DFT results

Within PET-OMat-S (machine-learned potential), MgPt₃Ag₂ (P3̄m1, no. 164) is found to have a mean atomic volume of 16.4 Å³ per atom.
Within SG4, cesium hexachlorohafnate (Cs₂HfCl₆) (Fm3̄m, no. 225) is found to have a largest normal-mode wavenumber at the simulation cell's Brillouin-zone center of 324.4 cm⁻¹.
When Lu2O3 (cubic, Ia-3) is measured, the band gap is 5.8 eV. A-type Lu2O3 (P-3m1) was studied in HSE06 hybrid DFT, where its calculated energy band gap equals 5.47 eV.
Cu₂CdGeSe₃Te (Cm, no. 8) (uniaxial [010] strain of +0.5%) was studied in vdW-DF3-opt2, where its strain energy equals 0.074 meV per atom and its axial stress under uniaxial loading (tensile positive) equals 0.284 GPa.
PtSeSO₈ (Cm, no. 8) ((010) plane strained biaxially by -1.6%) was studied in rev-vdW-DF2, where its calculated direct band gap equals 1.894 eV.
Within vdW-DF2, MgZr₂C (R3m, no. 160) (remark: doubtful: it includes the strain energy of another functional's geometry) is found to have a formation energy per atom of -0.48 eV/atom.
Within DFT (PBEsol), NiAg₅ (Cmmm, no. 65) (+1.5% biaxial strain in (001), no Poisson relaxation) is found to have a calculated energy band gap of 0.00 eV.
Experimentally, unstrained TaPd3 (I4/mmm) has a volume of 15.01 Å³/atom (diffraction). Within r2SCAN meta-GGA, D022 TaPd₃ ((001) plane strained biaxially by -1.5%) is found to have a mean atomic volume of 15.0 Å³ per atom.
Within r2SCAN meta-GGA, PdNiGe (P4/nmm, no. 129) is found to have a mean atomic volume of 13.5 Å³ per atom.
SrCaNBr (P2/m, no. 10) was studied in rev-vdW-DF2, where its largest normal-mode wavenumber at the simulation cell's Brillouin-zone center equals 442.6 cm⁻¹.
Pb₄CdSTe₄ (R3̄m, no. 166) (+3% strain along the [11̄00] axis, no transverse cell relaxation) was studied in MACE-MPA-0 (machine-learned potential), where its minimum optical phonon frequency ω_min at the Γ point (imaginary modes negative) equals -32.99 cm⁻¹.
Within r²SCAN+D4, NaCuC2 (P4/mmm) (+1% uniaxial strain along [100]) (remark: doubtful) is found to have a static dielectric constant κ of 6.5.
In experiments on Ni3Sn (P63/mmc), the band gap is 0 eV (a metal, no gap). Within DFT (PBEsol), Ni₃Sn (I4/mmm, no. 139) is found to have a calculated energy band gap of 0.00 eV.
Fr3CsBr4Cl4 (Amm2) was studied in SOGGA, where its formation energy per atom equals -1.40 eV/atom.
La₃O₄Br (P4/mmm, no. 123) was studied in r2SCAN meta-GGA (remark: without LO-TO splitting), where its highest optical phonon frequency at Γ equals 521 cm⁻¹.
LiNbTe2 (P63/mmc) was studied in PBEsol+DMFT, where its maximum long-time d-shell magnetic moment in the paramagnetic phase equals 0.060 μB and its largest unscreened (instantaneous) d-shell local moment equals 1.761 μB.
MgZn₃S₃Te (P3m1, no. 156) was studied in BEEF-vdW, where its electron effective mass equals 0.16 mₑ.
Hg3Mn3Se4Te2 (P3m1) was studied in DFT (PBEsol) (remark: not the ground state), where its D(E) averaged from about 0.4 eV below to about 0.4 eV above E_F equals 0.320 states/eV per atom, its near-E_F spin polarization equals -61.06 % and its maximum local spin moment equals 4.326 μB.
niobium gallium carbide MAX phase ((112̄0) plane strained biaxially by -1.2%) was studied in DFT (PBEsol) (remark: without LO-TO splitting), where its highest optical phonon frequency at Γ equals 676 cm⁻¹.
Within DFT (PBEsol), Ba2CaF6 (Immm) is found to have an electron effective mass of 0.51 mₑ.
Mg2Si2P2SbAs (P1) was studied in r²SCAN+D4, where its mean atomic volume equals 23.3 Å³ per atom.
Within MS2, ZrAu (P4/nmm, no. 129) is found to have a calculated energy band gap of 0.00 eV.
Within r2SCAN meta-GGA, Sr₂OTe (P4/nmm, no. 129) (remark: without LO-TO splitting) is found to have a highest optical phonon frequency at Γ of 396 cm⁻¹.
Within BEEF-vdW, L11 PdAg is found to have a formation energy per atom of -0.08 eV/atom.